Simulation summary

orthorhombic NiGe (space group Pmmn) | HSE06 | DOS near E<sub>F</sub> (about ±0.2 eV) 0.232 states/eV per atom | mean carrier speed at the Fermi energy 7.972 10⁵ m/s
BaMg2Cu2 (space group I4/mmm), on the lattice of CaMg2Cu2 | MS1 | DOS near E<sub>F</sub> (about ±0.2 eV) 0.504 states/eV per atom
tetragonal ScTiP (space group P4/nmm) | WC | DOS near E<sub>F</sub> (about ±0.2 eV) 0.936 states/eV per atom
BaAuInGa2 (space group Imm2), on the lattice of BaZnInGa2 | HSE06 | DOS near E<sub>F</sub> (about ±0.2 eV) 0.345 states/eV per atom
rhombohedral Mg<sub>2</sub>NiCu<sub>3</sub> (space group R-3m) | WC | DOS near E<sub>F</sub> (about ±0.2 eV) 0.354 states/eV per atom
cubic Nb<sub>3</sub>CrC<sub>4</sub> (space group Pm-3m) | LAK | DOS near E<sub>F</sub> (about ±0.2 eV) 0.284 states/eV per atom | spin polarisation of the electronic states near the Fermi level -1.17 % | largest local spin magnetic moment μ<sub>spin</sub> 2.522 μB
Hf2RuCu (space group Fm-3m) | optB88-vdW | DOS near E<sub>F</sub> (about ±0.2 eV) 0.759 states/eV per atom | mean carrier speed at the Fermi energy 3.757 10⁵ m/s
B19 TiAu, +1.5% (001) biaxial strain | LDA | DOS near E<sub>F</sub> (about ±0.2 eV) 1.255 states/eV per atom | mean carrier speed at the Fermi energy 2.576 10⁵ m/s | spin polarisation of the electronic states near the Fermi level 5.23 % | largest local spin magnetic moment μ<sub>spin</sub> 0.381 μB [observed: unstrained TiAu (orthorhombic Pmma): ordered moment = 0.15 μB (for Ti, neutron diffraction)]
trigonal Y<sub>3</sub>ScC<sub>2</sub>Te<sub>2</sub> (space group P3m1), constrained to the Y<sub>3</sub>ScC<sub>2</sub>Se<sub>2</sub> lattice | HSE06 | DOS near E<sub>F</sub> (about ±0.2 eV) 0.084 states/eV per atom
tetragonal Sr<sub>2</sub>GaAuN (space group P4/mmm) | r2SCAN+SOC | DOS near E<sub>F</sub> (about ±0.2 eV) 0.468 states/eV per atom
cubic ZrIrZnIn (space group F-43m), uniaxial strain ∥ [110]: +1% | PBEsol | DOS near E<sub>F</sub> (about ±0.2 eV) 0.213 states/eV per atom | mean carrier speed at the Fermi energy 2.653 10⁵ m/s | strain energy E<sub>s</sub> 0.132 meV/atom | uniaxial stress (tension positive) 0.371 GPa
cubic LaFe<sub>2</sub> (space group Fd-3m) | PBEsol | DOS near E<sub>F</sub> (about ±0.2 eV) 1.121 states/eV per atom | spin polarisation of the electronic states near the Fermi level -43.40 % | largest local spin magnetic moment μ<sub>spin</sub> 1.896 μB
rhombohedral In<sub>3</sub>GaNSb<sub>3</sub> (space group R3m) | r2SCAN | DOS near E<sub>F</sub> (about ±0.2 eV) 0.144 states/eV per atom
A15 Mo3Sn (space group Pm-3n) | r2SCAN+SOC | DOS near E<sub>F</sub> (about ±0.2 eV) 0.565 states/eV per atom
tetragonal Ta<sub>2</sub>Pd<sub>3</sub>Ag (space group P4mm) | BEEF-vdW | DOS near E<sub>F</sub> (about ±0.2 eV) 0.649 states/eV per atom
trigonal Ni<sub>2</sub>In<sub>2</sub>Sb (space group P-3m1), constrained to the Au<sub>2</sub>In<sub>2</sub>Sb lattice | PBEsol | DOS near E<sub>F</sub> (about ±0.2 eV) 0.637 states/eV per atom
tetragonal NbRhNi (space group I4mm), constrained to the NbRhAu lattice | AM05 | DOS near E<sub>F</sub> (about ±0.2 eV) 0.696 states/eV per atom | mean carrier speed at the Fermi energy 2.907 10⁵ m/s
tetragonal CaYPt<sub>2</sub> (space group P4/mmm) | HSE06 | DOS near E<sub>F</sub> (about ±0.2 eV) 0.412 states/eV per atom | mean carrier speed at the Fermi energy 6.689 10⁵ m/s
orthorhombic HfSn<sub>2</sub> (space group Cmcm), -2.25% equibiaxial strain in (001), other strain components zero | AM05 | DOS near E<sub>F</sub> (about ±0.2 eV) 0.348 states/eV per atom | strain energy E<sub>s</sub> 15.61 meV/atom | mean in-plane stress σ<sub>∥</sub> (positive = tensile) -5.325 GPa
monoclinic Nb<sub>2</sub>Mo<sub>2</sub>CN<sub>3</sub> (space group Pm) | r2SCAN+D3(BJ)-ATM | DOS near E<sub>F</sub> (about ±0.2 eV) 0.242 states/eV per atom
rhombohedral BaPdCuAl (space group R3m) | rMS-RPBEl | DOS near E<sub>F</sub> (about ±0.2 eV) 0.556 states/eV per atom | mean carrier speed at the Fermi energy 5.363 10⁵ m/s
trigonal ZrVCSi (space group P-3m1) | WC | DOS near E<sub>F</sub> (about ±0.2 eV) 0.432 states/eV per atom
cubic FeNi<sub>7</sub> (space group Fm-3m), constrained to the FePd<sub>7</sub> lattice | LDA | DOS near E<sub>F</sub> (about ±0.2 eV) 1.698 states/eV per atom | spin polarisation of the electronic states near the Fermi level -79.87 % | largest local spin magnetic moment μ<sub>spin</sub> 3.030 μB
orthorhombic HfRhNiCu (space group Pmmm), +0.8% (001) biaxial strain | WC | DOS near E<sub>F</sub> (about ±0.2 eV) 0.282 states/eV per atom | mean carrier speed at the Fermi energy 2.992 10⁵ m/s | strain energy E<sub>s</sub> 1.483 meV/atom | mean in-plane stress σ<sub>∥</sub> (positive = tensile) 2.226 GPa
tetragonal Hf<sub>2</sub>Ge (space group I4/mcm) | vdW-DF-C09 | DOS near E<sub>F</sub> (about ±0.2 eV) 0.411 states/eV per atom
monoclinic HfMoGe<sub>4</sub> (space group C2/m) | r2SCAN-L | DOS near E<sub>F</sub> (about ±0.2 eV) 0.311 states/eV per atom
HfTiSi (space group P4/nmm), +1.6% uniaxial strain along [110] | PBEsol | DOS near E<sub>F</sub> (about ±0.2 eV) 0.814 states/eV per atom | strain energy E<sub>s</sub> 2.832 meV/atom | uniaxial stress (tension positive) 3.496 GPa
TaTiMo4 (space group P-3m1) | r2SCAN | DOS near E<sub>F</sub> (about ±0.2 eV) 0.750 states/eV per atom | directionally averaged bare plasma frequency 6.373 eV | ω<sub>p</sub> (basal plane) 6.342 eV | Drude plasma energy ħω_p along the c axis 6.435 eV | orientation-averaged ρλ product 7.578 10⁻¹⁶ Ω m² | basal-plane ρλ 7.694 10⁻¹⁶ Ω m²
rhombohedral Ag<sub>2</sub>InSnSb<sub>2</sub> (space group R3m) | HSE06 | DOS near E<sub>F</sub> (about ±0.2 eV) 0.317 states/eV per atom
AlB2-type ScB<sub>2</sub>, ε = +3% along [0001], all other strain components zero | LDA | DOS near E<sub>F</sub> (about ±0.2 eV) 0.330 states/eV per atom | mean carrier speed at the Fermi energy 5.873 10⁵ m/s | strain energy E<sub>s</sub> 10.26 meV/atom | uniaxial stress (tension positive) 11.13 GPa
trigonal Al<sub>2</sub>Tl<sub>2</sub>TeSe<sub>3</sub> (space group P3m1) | r2SCAN | DOS near E<sub>F</sub> (about ±0.2 eV) 0.069 states/eV per atom
orthorhombic TaTiC<sub>2</sub> (space group Pmmn) | r2SCAN | DOS near E<sub>F</sub> (about ±0.2 eV) 0.274 states/eV per atom